Computed values

We ran SevenNet-0 (machine-learned potential) on Pb2HgSTe2 (I4/mmm) and found that its compression modulus is 20 GPa.
We ran HSE06 on cubic ZrTa$_3$ (Fm$\bar{3}$m, no. 225) and found that its calculated VBM–CBM gap is 0.0 eV.
When CuPt-ordered Ga2PAs (R3m) (at 2 GPa) is calculated with PBEsol, the conduction-band effective mass is 0.12 mₑ.
We ran SCAN on Ru2CuAl6 (C2/m) and found that its calculated VBM–CBM gap is 0.0 eV.
When cubic Hf$_6$WSi (Pm$\bar{3}$, no. 200) is calculated with r2SCAN, the volume per atom is 20 Å³/atom.
We ran r2SCAN on cubic Ba$_2$HgMoO$_6$ (Fm$\bar{3}$m, no. 225) and found that its calculated VBM–CBM gap is 2.3 eV.
When orthorhombic ZrCoGe (Pnma, no. 62) (+1% equibiaxial strain in (001), other strain components zero) is calculated with r2SCAN, the avg. NN distance r$_{NN}$ is 2.515 Å, the shortest Zr nearest-neighbour distance is 2.736 Å and the distance from zirconium to the furthest atom in its first coordination sphere is 3.517 Å.
We ran PBEsol on rhombohedral Co$_4$NiCu$_3$ (R$\bar{3}$m, no. 166) (ε$_{biax}$ = -0.5% in the (10$\bar{1}$0) plane) and found that its calculated VBM–CBM gap is 0.0 eV.
When Bi2Se2Te (alloy, R-3m) is measured, the band gap is 0.25 eV (ARPES at 10-80 K). When Bi2Se2Te (R3m) is calculated with HSE06+D3(BJ), the calculated VBM–CBM gap is 0.5 eV.
We ran PBEsol on orthorhombic Zn$_3$HgSe$_2$Te$_2$ (Amm2, no. 38) and found that its harmonic average of the effective mass of holes over crystal directions is 0.102 mₑ and its optical transition energy (median) is 3.917 eV.
We ran r²SCAN+D3(BJ) on trigonal LuHBrI (P$\bar{3}$m1, no. 164) (ordered, space group P$\bar{3}$m1, 25% unlike pairs) and found that its volume per atom is 23 Å³/atom.
When orthorhombic Gd$_2$NiZn$_3$ (Pmm2, no. 25) (uniaxially strained by +0.75% along [010]) is calculated with PET-OMat-S (machine-learned potential), the E(ε) − E(0) is 0.258 meV/atom and the σ (uniaxial, tension positive) is 0.575 GPa.